DFT results

Task: estimate the optB88-vdW result for MgZn4O5 (Imm2) (remark: doubtful: it includes the strain energy of another functional's geometry).
Answer: formation enthalpy -1.92 eV per atom

Task: estimate the r2SCAN+rVV10 result for neutral H(i) in hexagonal TaB2 (periodic cell with 24 atoms).
Answer: mean density of states in a window of roughly ±0.4 eV centred on E_F 0.297 states/eV per atom

Q: What does PBE give for a film, in (111) orientation, of Au (approx. thickness 12 Å, Ni instead of the outermost Au) (remark: doubtful)?
A: The magnetic moment per atom is 0.26 μ_B/atom.

Task: estimate the LDA result for RuGa3 (P4_2/mnm).
Answer: length of lattice vector a 6.392 Å and lattice parameter c 6.616 Å
When it is measured, a = 6.473, c = 6.706 Å (diffraction).